{"formula": "MnIrO4", "sg": "#14", "xc": "r²SCAN+U", "closest Mn–O contact distance [Å]": 1.90, "closest Ir–O contact distance [Å]": 1.93}
{"formula": "BaSi2B2O8", "sg": "Pnma", "observed": "refractive index = 1.656 (at 589 nm, greatest principal value)", "xc": "r²SCAN shifted to the HSE06 gap", "static refractive index n(0)": 1.63, "clamped-ion dielectric permittivity ε(∞)": 2.67, "refractive index at a wavelength of 589 nm": 1.64, "Δn (long-wavelength limit)": 0.001, "birefringence at a wavelength of 589 nm": 0.001, "Abbe coefficient": 84}
{"formula": "Cd3GeBr8", "sg": "R-3m", "xc": "r²SCAN + SOC", "spin-splitting energy ΔE (VB) [meV]": 0.00, "coefficient α of the SOC-induced valence-band spin splitting [eV Å]": 0.00, "conduction-electron spin splitting [meV]": 0.00, "k-linear conduction-band spin-splitting coefficient [eV Å]": 0.00}
{"formula": "BaFeCr2O8", "sg": "#2", "xc": "DFT-HSE06", "theoretical energy gap [eV]": 1.6}
{"formula": "Ca2ZrPt7P3", "sg": "#119", "xc": "DFT-r2SCAN", "ε′(633 nm)": 1.7, "ε″(633 nm)": 20}
{"formula": "Cr3GaC", "sg": "Pm-3m", "xc": "DFT-r2SCAN", "volume dependence of the magnetic moment, ∂ln m/∂ln V": 1.33, "B [GPa]": 146}
{"formula": "Li2CaNpCl8", "sg": "P-1", "xc": "r²SCAN+rVV10", "m_e* at 2° from c [m0]": 5.2}
{"formula": "Ni4Cu3Sn", "sg": "#51", "xc": "DFT-r2SCAN", "intensity reflection coefficient at 450 nm [%]": 51, "intensity reflection coefficient at 550 nm [%]": 57, "intensity reflection coefficient at 633 nm [%]": 62, "intensity reflection coefficient at 650 nm [%]": 63}
{"formula": "LaAg2In", "sg": "Fm-3m", "observed": "volume = 22.90 Å³/atom (diffraction)", "xc": "DFT-r2SCAN", "average volume per atom [Å³/atom]": 23}
{"formula": "Rb3LaBr6", "sg": "#14", "xc": "r²SCAN+rVV10", "closest La–Br contact distance [Å]": 2.93, "closest Rb–Br contact distance [Å]": 3.32}
{"formula": "CsPdNpTe3", "sg": "#11", "xc": "r²SCAN+rVV10", "Np spin moment magnitude (with SOC) [μ_B]": 3.34}
{"formula": "Y6AgIn3", "sg": "#11", "xc": "DFT-r2SCAN", "Fermi-level DOS projected onto Y 4d orbitals (per eV per Y atom)": 0.90, "Fermi-level DOS projected onto Ag 4d orbitals (per eV per Ag atom)": 0.088, "Fermi-level DOS projected onto In 5s orbitals (per eV per In atom)": 0.023, "Fermi-level DOS projected onto In 5p orbitals (per eV per In atom)": 0.35}